First-principles data

Within SevenNet-l3i5 (machine-learned potential), monoclinic AuNi3Sn4 in P2/m, monoclinic is found to have a lowest optical phonon frequency at Γ (imaginary shown as negative) of 37.61 cm-1. MgCdZnS3 in P3m1 was studied in PET-OMAD-S (machine-learned potential), where its lowest optical phonon frequency at Γ (imaginary shown as negative) equals 49.99 cm-1. Within MACE-MPA-0 (machine-learned potential), Sr2NbSnO6 in I4/m is found to have a lowest optical phonon frequency at Γ (imaginary shown as negative) of -80.49 cm-1. Within GGA-PBEsol, GeHf2N4 in R3m is found to have a lowest optical phonon frequency at Γ (imaginary shown as negative) of -72.00 cm-1. monoclinic Rb2AuCuO2 in C2/m, monoclinic was studied in PBE+U+D4, where its lowest optical phonon frequency at Γ (imaginary shown as negative) equals 34.96 cm-1. tetragonal La2BiF2Cl in P4mm, tetragonal was studied in GGA-PBE, where its lowest optical phonon frequency at Γ (imaginary shown as negative) equals 40.05 cm-1. Within GGA-PBEsol, tetragonal ordered Ga0.5Al0.5N in P4/mmm, tetragonal (+0.8% (001) biaxial strain) is found to have a lowest optical phonon frequency at Γ (imaginary shown as negative) of 214.6 cm-1, an average ε∞ of 6.569, a directionally averaged long-wavelength refractive index of 2.563 and a double refraction (ne − no) of -0.015. Experimentally, Ga0.5Al0.5N (alloy, P63mc) has an electronic permittivity of 4.4 (film, in the basal plane, infrared ellipsometry). tetragonal K2CdSiSe4 in I-4, tetragonal was studied in PET-OMAD-S (machine-learned potential), where its lowest optical phonon frequency at Γ (imaginary shown as negative) equals 30.21 cm-1. orthorhombic FeCoNi2 in Cmmm, orthorhombic was studied in PET-OMat-S (machine-learned potential), where its lowest optical phonon frequency at Γ (imaginary shown as negative) equals 120.8 cm-1. 2H-SiC in P63mc (+0.75% biaxial strain in the (0001) plane) was studied in EDIP (force field), where its lowest optical phonon frequency at Γ (imaginary shown as negative) equals 301.5 cm-1. trigonal ordered In0.5Ga0.5P0.5As0.5 in P3m1, trigonal (+2.25% axial strain in the [0001] direction) was studied in GGA-PBEsol, where its lowest optical phonon frequency at Γ (imaginary shown as negative) equals 54.49 cm-1. Within PBE+D3(BJ)-ATM, rutile TiO2 in P42/mnm (-1.6% uniaxial strain along [001]) is found to have a lowest optical phonon frequency at Γ (imaginary shown as negative) of 73.98 cm-1, an average ε∞ of 7.729 and a directionally averaged long-wavelength refractive index of 2.780. In experiments on unstrained TiO2 (rutile, P42/mnm), the electronic permittivity is 7 (single crystal, direction not clearly stated) and the refractive index is 2.903 (at 589 nm, higher of two principal indices). Within GGA-PBEsol, hexagonal Mg2Ni3O8 in P63mc, hexagonal is found to have a lowest optical phonon frequency at Γ (imaginary shown as negative) of 90.35 cm-1. Within PET-OMAD-S (machine-learned potential), hexagonal TaHfC2 in P-6m2, hexagonal is found to have a lowest optical phonon frequency at Γ (imaginary shown as negative) of 145.2 cm-1. monoclinic ordered Sc0.5In0.5N in C2/m, monoclinic (-1.5% (001) biaxial strain) was studied in PET-MAD-S 1.6 (machine-learned potential), where its lowest optical phonon frequency at Γ (imaginary shown as negative) equals 140.3 cm-1. monoclinic Ag4PdNiSn2 in Pm, monoclinic was studied in MACE-MPA-0 (machine-learned potential), where its lowest optical phonon frequency at Γ (imaginary shown as negative) equals 49.76 cm-1. Within GGA-PBEsol, tetragonal ordered CdS0.5Se0.5 in P-4m2, tetragonal (constrained to the Hg2SSe lattice) is found to have a lowest optical phonon frequency at Γ (imaginary shown as negative) of 50.31 cm-1. rhombohedral AlCu in R-3m, rhombohedral (+2.4% axial strain in the [0001] direction) was studied in PW91, where its lowest optical phonon frequency at Γ (imaginary shown as negative) equals 153.2 cm-1. hexagonal Zr3Si3N8 in P-6, hexagonal was studied in PET-OMat-S (machine-learned potential), where its lowest optical phonon frequency at Γ (imaginary shown as negative) equals -113.0 cm-1. Within GGA-PBE, wurtzite CdTe in P63mc (+0.5% uniaxial strain along [1-100]) is found to have a lowest optical phonon frequency at Γ (imaginary shown as negative) of 27.22 cm-1. Within r2SCAN+D3(BJ)-ATM, hexagonal InS in P63/mmc, hexagonal is found to have a lowest optical phonon frequency at Γ (imaginary shown as negative) of 19.87 cm-1. Within r²SCAN, a 2D form of PtSe2 (in-plane uniaxial ε = -0.5%, ⊥ shortest lattice translation) is found to have a lowest optical phonon frequency at Γ (imaginary shown as negative) of 177.8 cm-1. rhombohedral Sc2AlN3 in R3, rhombohedral (constrained to the Ga2AlN3 lattice) was studied in GGA-PBE, where its lowest optical phonon frequency at Γ (imaginary shown as negative) equals 99.07 cm-1, its average ε∞ equals 6.134, its directionally averaged long-wavelength refractive index equals 2.477 and its double refraction (ne − no) equals 0.038. hexagonal RuCu in P-6m2, hexagonal was studied in SevenNet-l3i5 (machine-learned potential), where its lowest optical phonon frequency at Γ (imaginary shown as negative) equals 83.47 cm-1.